Calculated properties

Task: estimate the WC result for a nanosheet of aurous bromide (ε_yy = +6%, other strain components zero, y in-plane and ⊥ shortest lattice vector).
Answer: calculated smallest direct gap 2.071 eV

Q: What does r2SCAN give for ordered AlP₀.₂₅Sb₀.₇₅ (Cmmm)?
A: The volume is 20 Å³ per atom.

Task: estimate the rVV10 result for V2NbCN2 (Pm).
Answer: formation energy -0.8 eV per atom

Q: What does PET-OMat-S (machine-learned potential) give for VTaO₄ (Pnc2)?
A: The volume is 11 Å³ per atom.

Q: What does PBE give for LiScTaS₄ (P2/m)?
A: The density of states within about 0.2 eV of the Fermi level is 0.278 states/eV per atom.

Task: estimate the LDA result for a nanosheet of ZrSSe.
Answer: electron affinity 5.4 eV

Q: What does HSE06@PBE give for a nanosheet of ordered In₀.₅Ga₀.₅Te?
A: The calculated smallest direct gap is 1.996 eV.

Q: What does PBEsol give for Sn₂Si₃CGe₄ (R3m)?
A: The formation energy is 0.4 eV per atom.

Q: What does PBEsol give for Cs₂AuF₄ (I4/mmm) (-1.2% equibiaxial strain in (001))?
A: The volume is 21 Å³ per atom.

Task: estimate the LDA result for InAl2As3 (P3m1).
Answer: hole mass (harmonic mean over directions) 0.164 m_e

Q: What does PBEsol give for Pb₂LaTaO₆ (C2/m)?
A: The mean distance from the Pb site to its 4 nearest neighbours is 2.498 Å.

Q: What does MACE-MPA-0 (machine-learned potential) give for NiCu₂Be (P4/mmm)?
A: The elastic constant C44 is 103.3 GPa and the Poisson's ratio (Hill average) is 0.315.

Task: estimate the PBEsol result for metallic silver.
Answer: elastic constant C44 53.60 GPa, Poisson's ratio (Hill average) 0.365, longitudinal speed of sound in a polycrystal 3.920 km/s, transverse speed of sound in a polycrystal 1.807 km/s and elastic Debye temperature 237.4 K
Measurements on it find a C44 of 46.1 GPa, a Poisson's ratio of 0.38 (bulk), a longitudinal speed of sound of 3.6 km/s (isotropic), a transverse speed of sound of 1610 m/s (298 K) and a Debye temperature of 225 K (compiled low-temperature limit).

Task: estimate the PBEsol result for Zr₂NbV₂Re (C2/m) (+1.5% equibiaxial strain in (010)).
Answer: volume 17 Å³ per atom

Task: estimate the PBE0@PBE result for Cs2LiBiBr6 (Fm-3m) (-1% uniaxial strain along [111]).
Answer: calculated band gap 4.4 eV

Q: What does r²SCAN+rVV10 give for Sb₂SSeTe (R3m)?
A: The volume is 28 Å³ per atom.

Q: What does LDA give for a sheet of AsCl3?
A: The electron affinity is 4.5 eV.

Task: estimate the PET-MAD-S 1.6 (machine-learned potential) result for theta-TaN (P-6m2).
Answer: lowest optical phonon at the zone centre (negative if imaginary) 497.0 cm⁻¹

Task: estimate the PBE result for Ge₅SSeTe₃ (Cm).
Answer: lattice constant a 7.523 Å, lattice constant b 4.100 Å, lattice constant c 16.77 Å, density 5.539 g/cm³, mean distance to the nearest neighbour 2.688 Å and β of the conventional cell 96.54 °

Q: What does PET-MAD-S 1.6 (machine-learned potential) give for CsGeFI₂ (P4/mmm)?
A: The elastic constant C44 is 14.27 GPa, the Poisson's ratio (Hill average) is 0.269, the longitudinal speed of sound in a polycrystal is 3.102 km/s, the transverse speed of sound in a polycrystal is 1.743 km/s and the elastic Debye temperature is 179.6 K.

Task: estimate the HSE06 result for MgFe3Se4 (P-4m2) (spins alternating (110) planes).
Answer: largest spin moment on one atom 3.416 μB

Q: What does optB88-vdW give for SnZnSSe (P6̄m2)?
A: The calculated band gap is 0.7 eV.

Task: estimate the PBEsol result for Ge₅Si (Imm2) (+1% equibiaxial strain in (001)).
Answer: longest distance from Ge to its first shell of neighbours 2.472 Å and strain normal to the (001) plane -0.778 %

Task: estimate the LDA result for perovskite potassium trifluorocobaltate(II) (Pm3̄m).
Answer: formation energy -2.4 eV per atom